r²SCAN+D3(BJ) run on TaMoReSe6 (space group No. 8) finished: mean atomic volume = 20.8 Å^3/atom
PBEsol run on Nb8Ni3Ru (space group C2/m) finished: calculated band gap Eg = 0.00 eV
MACE-MPA-0 (machine-learned potential) run on Fe2PtMnNi4 (space group No. 123) finished: mean atomic volume = 12.1 Å^3/atom
HSE06 run on Bi2S3 (space group No. 159), -1.6% (0001) biaxial strain finished: calculated band gap Eg = 1.68 eV [lab value: unstrained Bi2S3 (orthorhombic, Pnma): band gap = 1.3 eV]
WC run on PtCoCu2Al6 (space group No. 156) finished: electronic density of states near the Fermi level (within about 0.2 eV) = 0.237 states/eV per atom
LDA run on MnFe2MgN (space group No. 123) (remark: doubtful) finished: bulk modulus = 227 GPa
BEEF-vdW run on La6Sn3O2 (space group I4/mmm), +2.4% biaxial strain in the (001) plane finished: calculated band gap Eg = 0.00 eV
PBEsol run on Al4PNSb2 (space group I-42m) finished: electronic density of states near the Fermi level (within about 0.4 eV) = 0.141 states/eV per atom
PET-OMat-S (machine-learned potential) run on Sc2OsNi (space group No. 123) finished: arithmetic mean of the Voigt and Reuss shear moduli = 55.64 GPa, Hill-averaged Young's modulus = 145.3 GPa, elastic modulus C11 = 221.4 GPa, elastic modulus C12 = 77.72 GPa, elastic modulus C13 = 83.56 GPa, elastic modulus C33 = 191.6 GPa
LDA run on KBrCl6 (space group No. 12) (remark: doubtful: it includes the strain energy of another functional's geometry) finished: enthalpy of formation = -0.75 eV atom⁻¹
RPA@r²SCAN run on CsBrF2 (space group R-3m) finished: enthalpy of formation = -1.86 eV atom⁻¹
MACE-MPA-0 (machine-learned potential) run on Mn3Co4Al (space group No. 65), +0.75% (001) biaxial strain finished: mean atomic volume = 11.9 Å^3/atom
MS1 run on NiZnAs (space group No. 129) (remark: doubtful: it includes the strain energy of another functional's geometry) finished: total energy with respect to the F-43m structure = 16.73 meV atom⁻¹
r2SCAN run on Hf2NbGa (space group No. 63) finished: electronic density of states near the Fermi level (within about 0.2 eV) = 0.781 states/eV per atom, arithmetic mean of the Voigt and Reuss shear moduli = 53.15 GPa, Hill-averaged Young's modulus = 140.2 GPa, polycrystalline Poisson's ratio ν (Hill average) = 0.320, polycrystalline P-wave velocity = 4.194 km/s, polycrystalline transverse sound velocity = 2.160 km/s
HSE06 run on BaCaAl4O8 (space group Pm), -1.5% biaxial strain in the (100) plane finished: longest Ca bond length in the first coordination shell = 2.928 Å, (100) out-of-plane strain = 0.836 %
PBEsol run on LuAu3As2 (space group No. 12), under 2.5 GPa pressure finished: longest Lu bond length in the first coordination shell = 3.467 Å, ΔV/V = -2.804 %
HSE06 run on GaSe2 (space group No. 1) finished: calculated band gap Eg = 1.46 eV
r²SCAN+D3(BJ) run on MgY2Te4 (space group No. 166), cell parameters taken from MgBi2Te4 finished: calculated band gap Eg = 1.52 eV
HSE06 run on Ba3PSb (space group Pmmn) finished: mean atomic volume = 40.0 Å^3/atom
r2SCAN run on ordered LaCuAl0.5In0.5Ga2 (space group No. 25), +1.5% (100) biaxial strain finished: longest Ga bond length in the first coordination shell = 3.055 Å, (100) out-of-plane strain = -0.849 %
r²SCAN+SOC run on Mg4La4Al3CdIn4 (space group No. 215) finished: calculated band gap Eg = 0.00 eV
HSE06 run on SrNi3B (space group Imma) finished: lowest optical phonon frequency at Γ (imaginary shown as negative) = 112.9 cm^-1
r2SCAN run on AuAgGa2 (space group Cmcm), on the lattice of AuZnGa2 finished: ⟨dNN⟩ = 2.577 Å, average distance from the Ag site to its 13 nearest neighbors = 3.016 Å
PBEsol run on RhC6N6H3 (space group No. 162), cell parameters taken from CoC6N6H3 finished: average electron effective mass = 1.46 m_e
PET-OMat-S+D3(BJ) (machine-learned potential) run on C10H18Br2N4S2Sn (space group No. 2), under 1 GPa pressure finished: mean atomic volume = 10.6 Å^3/atom [lab value: C10H18Br2N4S2Sn (P-1) at ambient pressure: volume = 11.75 Å³/atom (293 K, diffraction)]
r²SCAN+rVV10 run on C19Cr2Fe3O19Sb2 (space group No. 2) finished: longest C bond length in the first coordination shell = 1.148 Å
HSE06 run on Ag3Pd3InSb (space group No. 44), -2.4% (010) biaxial strain finished: calculated band gap Eg = 0.00 eV
HSE06 run on Sr4Ni5Pd3Sn2Ge6 (space group No. 42) finished: calculated band gap Eg = 0.00 eV
r2SCAN run on Co4Al3Si (space group No. 146), under +3.6% shear between [1-100] and [0001] finished: ⟨dNN⟩ = 2.313 Å, shortest Al–neighbor distance in the first coordination shell = 2.346 Å, longest Al bond length in the first coordination shell = 2.860 Å
HSE06 run on UFe4Si4 (space group No. 87), +2.4% (001) biaxial strain (remark: not the ground state) finished: calculated band gap Eg = 0.00 eV
rev-vdW-DF2 run on WSe2 (space group P-6m2), at 4 GPa finished: average electron effective mass = 0.49 m_e
r2SCAN run on Cs2PdS2 (space group Immm), on the lattice of Cs2PdSe2 finished: ⟨dNN⟩ = 2.937 Å, average distance from the S site to its 2 nearest neighbors = 2.451 Å